Computed values

HSE06 run on Cu₆SiO₈ (F4̄3m) finished: theoretical VBM–CBM gap = 1.95 eV
HISS run on Ca₂MgF₆ (I4/mmm) finished: theoretical VBM–CBM gap = 9.83 eV
optB88-vdW run on Sc₆CoNi₃Zn₂ (I4mm), (001) plane strained biaxially by +1.6% finished: theoretical VBM–CBM gap = 0.00 eV
r²SCAN+D3(BJ)-ATM run on Ba₃Ta₂O₈ (R3̄m) finished: theoretical VBM–CBM gap = 5.25 eV
vdW-DF2 run on Cu₄SnPbSe₆ (Cm) finished: theoretical VBM–CBM gap = 0.00 eV
AM05 run on Sb₃Al₂PAs₄ (R3m) finished: theoretical VBM–CBM gap = 0.00 eV
GW (G0W0 from HSE06) run on AgHgBiF6 (P3) finished: theoretical VBM–CBM gap = 5.04 eV
r2SCAN run on In₄Ga₂P₃As₃ (P3m1), at 3 GPa finished: theoretical VBM–CBM gap = 0.57 eV
WC run on Al₅As₄Sb (I4̄) finished: theoretical VBM–CBM gap = 1.25 eV
HISS run on Al₄Sb₃N (Cm) finished: theoretical VBM–CBM gap = 0.00 eV
SOGGA run on rock-salt scandium mononitride (Fm3̄m), uniaxial [111] strain of +3% finished: theoretical VBM–CBM gap = 0.00 eV; vs lab value: unstrained ScN (rock salt, Fm-3m): band gap = 1.2 eV (ARPES)
PBEsol run on Sn₅CdSe₆ (C2/m) finished: theoretical VBM–CBM gap = 0.00 eV
GAM run on LiPtIn₂ (Fm3̄m) finished: theoretical VBM–CBM gap = 0.00 eV
r2SCAN run on SrSnS₃ (R3̄c) finished: theoretical VBM–CBM gap = 0.66 eV
DD-RSH-CAM run on Rb₂PdF₂Cl₂ (Pmm2) finished: theoretical VBM–CBM gap = 6.67 eV
rev-vdW-DF2 run on V6MoW3 (Amm2) finished: theoretical VBM–CBM gap = 0.00 eV
HLE17 run on zinc monoarsenide (Pbca), at 4 GPa finished: theoretical VBM–CBM gap = 0.89 eV; vs lab value: ZnAs (Pbca) at ambient pressure: band gap = 0.9 eV (diffuse reflectance)
HSE06 run on TaPt (Cmcm), +3% biaxial (010) strain at constant perpendicular cell length finished: theoretical VBM–CBM gap = 0.00 eV; vs lab value: unstrained TaPt (phase not stated): band gap = 0 eV (a metal, no gap)
HSE06 run on ScInGa₂N₄ (I4̄), constrained to the YInGa₂N₄ lattice finished: theoretical VBM–CBM gap = 2.69 eV
PBEsol run on NiAs-type BaO (P63/mmc) finished: theoretical VBM–CBM gap = 2.42 eV; vs lab value: BaO (Fm-3m): band gap = 3.95 eV
HSE06 run on Cs₂Li₃At₅ (C2/m), (100) plane strained biaxially by +3.6% finished: theoretical VBM–CBM gap = 3.71 eV
HSE06 run on Mg₈Ir₂MnCu (P422) (remark: not the ground state) finished: theoretical VBM–CBM gap = 0.00 eV
HSE06 run on Mg3Al (Pm-3m) finished: theoretical VBM–CBM gap = 0.00 eV
vdW-DF2 run on YScIn₂N₄ (Cm) finished: theoretical VBM–CBM gap = 1.12 eV